Computed values

compound & symmetry & system & theory & remark & result & observed \\
\hline
AgBaMg & P4/nmm & - & mBEEF & - & density of states within about 0.2 eV of the Fermi level 0.794 states/eV per atom & - \\
diplatinum silicide & I4/mmm & [110] axis strained uniaxially by +1% & rMS-RPBEl & - & density of states within about 0.2 eV of the Fermi level 0.261 states/eV per atom; mean Fermi velocity 9.888 10⁵ m/s; energy relative to the unstrained cell 1.730 meV/atom; uniaxial stress, positive in tension 3.364 GPa & - \\
Y3Ni2Hg3 & P-62m & - & AM05 & - & density of states within about 0.2 eV of the Fermi level 0.655 states/eV per atom & - \\
SnPdTe3Se & P3m1 & - & PBEsol & - & density of states within about 0.2 eV of the Fermi level 0.457 states/eV per atom & - \\
AlAu$_5$ & P4/mmm & ε$_{biax}$ = +1.6% in the (001) plane & PBEsol & - & density of states within about 0.2 eV of the Fermi level 0.297 states/eV per atom; mean in-plane stress, positive in tension 2.163 GPa & - \\
RuTi$_3$ & Immm & - & LDA & - & density of states within about 0.2 eV of the Fermi level 1.080 states/eV per atom; mean Fermi velocity 2.842 10⁵ m/s & - \\
AsCHf$_2$ & P6$_3$/mmc & +2% biaxial strain parallel to (0001), zero out-of-plane strain & PBEsol & - & density of states within about 0.2 eV of the Fermi level 0.525 states/eV per atom; energy relative to the unstrained cell 13.53 meV/atom; mean in-plane stress, positive in tension 7.123 GPa & - \\
D03 Ni$_3$Sn & - & under 4 GPa & LDA & - & density of states within about 0.2 eV of the Fermi level 0.682 states/eV per atom; mean Fermi velocity 4.754 10⁵ m/s & - \\
MgHgSe2 & C2/m & - & BLYP & - & density of states within about 0.2 eV of the Fermi level 0.312 states/eV per atom & - \\
AgTi$_4$ & R$\bar{3}$m & - & r2SCAN & - & density of states within about 0.2 eV of the Fermi level 1.227 states/eV per atom & - \\
NiRh$_5$ & P4/mmm & - & r2SCAN & - & density of states within about 0.2 eV of the Fermi level 1.392 states/eV per atom & - \\
Bi$_2$PrZn$_3$ & P$\bar{3}$m1 & ε$_{biax}$ = +3.6% in the (0001) plane & r2SCAN & - & density of states within about 0.2 eV of the Fermi level 0.915 states/eV per atom; spin polarisation near the Fermi level 68.82 %; largest spin moment on one atom 2.122 μB & - \\
CaGa$_4$Mg & P6/mmm & - & SCAN+rVV10 & - & density of states within about 0.2 eV of the Fermi level 0.381 states/eV per atom & - \\
Pd$_3$Sb$_4$Sr$_2$ & P$\bar{4}$m2 & - & HSE06 & - & density of states within about 0.2 eV of the Fermi level 0.336 states/eV per atom & - \\
SrAuAs & P-6m2 & +2.4% biaxial strain in the (0001) plane & PBEsol & - & density of states within about 0.2 eV of the Fermi level 0.206 states/eV per atom; mean Fermi velocity 3.743 10⁵ m/s; energy relative to the unstrained cell 15.74 meV/atom; mean in-plane stress, positive in tension 4.170 GPa & - \\
UAu2Si2 & P4/nmm & - & rVV10 & not the ground state & density of states within about 0.2 eV of the Fermi level 1.148 states/eV per atom; spin polarisation near the Fermi level 72.15 %; largest spin moment on one atom 2.325 μB & UAu2Si2 (tetragonal ThCr2Si2 type, I4/mmm): ordered moment 0.9 μB (single crystal, for U, 2 K, single-crystal neutron diffraction with bulk magnetization) \\
ZrTiSSe3 & Pm & +1% uniaxial strain along [001] & OFR2 & - & density of states within about 0.2 eV of the Fermi level 0.076 states/eV per atom & - \\
Ni$_2$Pt$_5$ & I4/mmm & [110] axis strained uniaxially by +1.5% & r2SCAN & - & density of states within about 0.2 eV of the Fermi level 1.196 states/eV per atom; spin polarisation near the Fermi level -25.87 %; largest spin moment on one atom 0.823 μB & - \\
GePd$_2$ & P$\bar{6}$2m & cell parameters taken from Ni$_2$Ge & r²SCAN+rVV10 & - & density of states within about 0.2 eV of the Fermi level 0.178 states/eV per atom & - \\
ZrTiIr6 & Fm-3m & - & PBEsol & - & density of states within about 0.2 eV of the Fermi level 0.722 states/eV per atom & - \\
CoGeRh$_2$ & I4/mmm & - & AM05 & - & density of states within about 0.2 eV of the Fermi level 1.014 states/eV per atom; mean Fermi velocity 2.623 10⁵ m/s; spin polarisation near the Fermi level -43.90 %; largest spin moment on one atom 1.631 μB & - \\
GeSi$_3$Sr$_2$Zn$_4$ & P$\bar{4}$m2 & ε$_{biax}$ = -1% in the (001) plane & PBEsol & - & density of states within about 0.2 eV of the Fermi level 0.181 states/eV per atom; energy relative to the unstrained cell 1.852 meV/atom; mean in-plane stress, positive in tension -1.579 GPa & - \\
Ta$_2$V$_3$W & R$\bar{3}$m & - & HSE06 & - & density of states within about 0.2 eV of the Fermi level 0.253 states/eV per atom; shear modulus (Hill average) 99.70 GPa; Young's modulus (Hill average) 263.1 GPa; elastic constant C11 370.2 GPa; elastic constant C12 178.3 GPa; elastic constant C13 176.4 GPa & - \\
InNb$_2$Rh$_2$ & I4/mmm & - & PBEsol & - & density of states within about 0.2 eV of the Fermi level 0.936 states/eV per atom & - \\
Ti4Pd3Pt & Fmm2 & - & LDA & - & density of states within about 0.2 eV of the Fermi level 1.173 states/eV per atom & - \\
Al$_3$Au$_4$La & P4/mmm & cell parameters taken from LaAu$_4$Ga$_3$ & r2SCAN & doubtful & density of states within about 0.2 eV of the Fermi level 0.492 states/eV per atom & - \\
YbPd2Pt & P4/mmm & +0.8% biaxial strain in the (001) plane & r2SCAN & doubtful: the average over energy may be far from the value at the Fermi level itself, and can even change the other way & density of states within about 0.2 eV of the Fermi level 4.517 states/eV per atom & - \\
Al$_2$CoIn & Cmcm & - & HSE03 & - & density of states within about 0.2 eV of the Fermi level 0.294 states/eV per atom & - \\
IrSi$_2$V$_5$ & P$\bar{4}$m2 & - & WC & - & density of states within about 0.2 eV of the Fermi level 0.670 states/eV per atom & - \\
AlAs$_2$Sc$_5$Zr & Amm2 & - & HSE06 & - & density of states within about 0.2 eV of the Fermi level 0.619 states/eV per atom & - \\
Hf2VIn & P4/mmm & -0.5% biaxial strain in the (001) plane & PBEsol & - & density of states within about 0.2 eV of the Fermi level 1.051 states/eV per atom; mean Fermi velocity 2.876 10⁵ m/s; energy relative to the unstrained cell 0.339 meV/atom; mean in-plane stress, positive in tension -0.547 GPa & - \\
B19 MoRh & - & [100] axis strained uniaxially by -2.4% & PBEsol & - & density of states within about 0.2 eV of the Fermi level 0.810 states/eV per atom; mean Fermi velocity 4.840 10⁵ m/s; energy relative to the unstrained cell 12.88 meV/atom; uniaxial stress, positive in tension -11.81 GPa & - \\